Computed values

HLE17 predicts that tetragonal SnZn2SiP4 [I-4, tetragonal] has a calculated band gap of 1.83 eV.
CHGNet 0.3.0 (machine-learned potential) gives V2MoO8 [Cmm2] (-1% uniaxial strain along [001]) a volume of 13.6 Å³ per atom. Measurements on unstrained V2MoO8 (Cmm2) find a volume of 13.18 Å³/atom (diffraction).
GGA-PBEsol predicts that rhombohedral SeO3 (selenium trioxide) [R-3c, rhombohedral] has a highest zone-centre vibration of the computed cell of 670.8 cm⁻¹.
GGA-PBEsol predicts that In2Ga2SbAs3 [P3m1] has a lowest optical phonon at the zone centre (negative if imaginary) of 33.74 cm⁻¹, a mean lattice thermal conductivity at 300 K of 12.61 W/(m K), a lattice thermal conductivity across the c axis at 300 K of 13.33 W/(m K), a lattice thermal conductivity along the c axis at 300 K of 11.17 W/(m K) and a mean lattice thermal conductivity at 300 K with a single isotope of each element of 12.69 W/(m K).
HSE gives tetragonal AlCuNi2 [P4/mmm, tetragonal] (remark: doubtful: it includes the strain energy of another functional's geometry) a formation energy of -0.39 eV per atom. In experiments on AlCuNi2 (alloy, Pm-3m), the formation enthalpy is -155.6 kJ/mol, or -0.4032 eV/atom (high-temperature direct reaction calorimetry).
HISS predicts that MgAgAl [Imma] has a calculated band gap of 0.00 eV.
PET-OMAD-S (machine-learned potential) predicts that HfSi4C3Ge2 [Cm] has a formation energy of 0.11 eV per atom.
TASK gives orthorhombic AlInPSb [P222_1, orthorhombic] a hole mass (harmonic mean over directions) of 0.219 m_e.